First-principles data

Compound & Symmetry & System & Theory & Remark & Volume [Å³/atom] & lab value \\
\hline
Nb3Ga & Pm-3m & - & GGA-PBE & - & 17.5 & Nb3Ga (Pm-3n): volume 17.21 Å³/atom (diffraction) \\
CaZn₃O₄ & Amm2 & +2% isotropic strain within the (010) plane & DFT-LDA & - & 13.1 & - \\
SiO₂ & I4/mmm & +0.5% isotropic strain within the (001) plane & Vashishta (force field) & - & 17.5 & unstrained SiO2 (P3221): volume 12.58 Å³/atom (298 K, diffraction) \\
ZrTi₃NbN₅ & I4mm & -3% isotropic strain within the (001) plane & r²SCAN & - & 9.9 & - \\
HfGeO₄ & Pmn2₁ & -1.6% isotropic strain within the (001) plane & GGA-PBEsol & - & 17.6 & unstrained HfGeO4 (I41/a): volume 10.34 Å³/atom (diffraction) \\
In3AlN4 & Cm & -0.75% biaxial strain in the (001) plane & GFN1-xTB (tight binding) & - & 16.0 & - \\
Sr2ZrMoO6 & P4/mmm & - & MACE-MPA-0 (machine-learned potential) & - & 14.2 & - \\
CaS₃ & Pmm2 & at a pressure of 0.5 GPa & GGA-PBEsol & doubtful: the k-mesh, or the interpolation on it, may be too coarse & 20.6 & - \\
VAl3O6 & R3 & +2% biaxial strain in the (0001) plane & PET-OMat-S+D3(BJ) (machine-learned potential) & - & 9.3 & - \\
PbSn₄S₅ & I4/mmm & +0.8% isotropic strain within the (001) plane & GGA-PBEsol & - & 24.4 & - \\
Tb₄NiZn & F4̄3m & - & GGA-PBE & - & 24.7 & - \\
SiIn & Fm3̄m & - & GGA-PBE & - & 22.4 & - \\
CsCl-type CsI & Pm-3m & at 1.5 GPa & r²SCAN & - & 44.6 & CsI (Pm-3m) at ambient pressure: volume 47.62 Å³/atom (diffraction) \\
In₂Ga₃P₄As & Imm2 & - & PET-OMat-S+D3(BJ) (machine-learned potential) & - & 22.8 & - \\
Cs₂PtBr₃F₃ & Fmm2 & - & GGA-PBEsol & - & 28.4 & - \\
In₃Ga₅N₈ & Pm & - & GGA-PBEsol & - & 12.8 & - \\
LiScO₂ & P6₃/mmc & - & GGA-PBE & - & 12.7 & - \\
B2 RuAl & - & - & WC & - & 13.2 & volume 13.39 Å³/atom (diffraction) \\
AlNbO₄ & P2₁/c & at a pressure of 3 GPa & MACE-MPA-0 (machine-learned potential) & - & 9.5 & - \\
P₂O₂Se & I4/mmm & - & GGA-PBEsol & - & 12.2 & - \\
MnFeCo & I4mm & - & MEAM (force field) & - & 11.7 & - \\
SnGe2TiO8 & Cmm2 & - & rigid-ion Morse (force field) & - & 10.3 & - \\
Na3AlSiSe & Ima2 & - & SevenNet-0+D3(BJ) (machine-learned potential) & - & 24.0 & - \\
Ni₄Al₂BiSb & Pm & ε_[001] = -0.5%, uniaxial & DFT-LDA & - & 14.4 & - \\
B-type La₂O₃ & C2/m & - & MACE-MPA-0 (machine-learned potential) & - & 16.8 & La2O3 (Ia-3): volume 18.62 Å³/atom (diffraction) \\
1T-TaSe₂ & - & -0.75% isotropic strain within the (0001) plane & rev-vdW-DF2 & - & 22.1 & unstrained TaSe2 (P63/mmc): volume 21.75 Å³/atom (diffraction) \\
Sr₂GaTaO₆ & P4/mcc & - & GGA-PBEsol & - & 12.3 & Sr2GaTaO6 (I4/m): volume 12.27 Å³/atom (298 K, diffraction) \\
TaNbP₂ & Imm2 & +2.4% isotropic strain within the (010) plane & r²SCAN & - & 16.3 & - \\
Fe₃C & Pnma & +1.5% isotropic strain within the (100) plane & GGA-PBEsol & - & 9.2 & unstrained Fe3C (Pnma): volume 9.67 Å³/atom (80 K, diffraction) \\
FeSb & P6₃/mmc & - & GGA-PBEsol & - & 16.7 & - \\
InGaAs₂ & Cm & - & PET-MAD-S 1.6+D3(BJ) (machine-learned potential) & - & 25.3 & - \\
HgZnSTe & Pmm2 & +0.8% isotropic strain within the (001) plane & PET-OMat-S+D3(BJ) (machine-learned potential) & - & 26.9 & - \\